{"compound": "VIrCo", "space_group": "P63/mmc", "system": "+1.5% equibiaxial strain in (0001), other strain components zero", "method": "r2SCAN", "minimum optical phonon frequency ω_min at the Γ point (imaginary modes negative) [cm^-1]": 107.2}
{"compound": "LiInS2", "space_group": "P-3m1", "expt.": "LiInS2 (Pna21): thermal conductivity = 0.076 W/(cm K), thermal conductivity = 7.6 W/(m K) (along c, 300 K)", "method": "PBEsol", "minimum optical phonon frequency ω_min at the Γ point (imaginary modes negative) [cm^-1]": 130.4, "mean electronic dielectric constant ε∞": 6.976, "orientation-averaged phonon thermal conductivity at 300 K [W m⁻¹ K⁻¹]": 2.086, "phonon thermal conductivity perpendicular to the c-axis at 300 K [W m⁻¹ K⁻¹]": 2.429, "phonon thermal conductivity along the c-axis at 300 K [W m⁻¹ K⁻¹]": 1.397, "Tr(κL)/3 at 300 K with zero isotopic mass variance [W m⁻¹ K⁻¹]": 2.090}
{"compound": "ordered InP0.25As0.75", "space_group": "Amm2", "method": "r2SCAN", "minimum optical phonon frequency ω_min at the Γ point (imaginary modes negative) [cm^-1]": 44.91, "orientation-averaged phonon thermal conductivity at 300 K [W m⁻¹ K⁻¹]": 28.45, "Tr(κL)/3 at 300 K with zero isotopic mass variance [W m⁻¹ K⁻¹]": 28.50}
{"compound": "KNa2AsO4", "space_group": "I-42m", "method": "PET-OMAD-S (machine-learned potential)", "minimum optical phonon frequency ω_min at the Γ point (imaginary modes negative) [cm^-1]": 105.9}
{"compound": "BeOsSn", "space_group": "I4mm", "method": "PBEsol", "minimum optical phonon frequency ω_min at the Γ point (imaginary modes negative) [cm^-1]": 120.6}
{"compound": "Mo2N", "space_group": "P-31m", "system": "on the lattice of Ta2N", "method": "PET-MAD-S 1.6 (machine-learned potential)", "minimum optical phonon frequency ω_min at the Γ point (imaginary modes negative) [cm^-1]": 127.3}
{"compound": "PtPbSbO6", "space_group": "P312", "method": "MACE-MPA-0 (machine-learned potential)", "minimum optical phonon frequency ω_min at the Γ point (imaginary modes negative) [cm^-1]": 68.65}
{"compound": "TiPdAu", "space_group": "I4mm", "method": "r2SCAN", "minimum optical phonon frequency ω_min at the Γ point (imaginary modes negative) [cm^-1]": 130.9}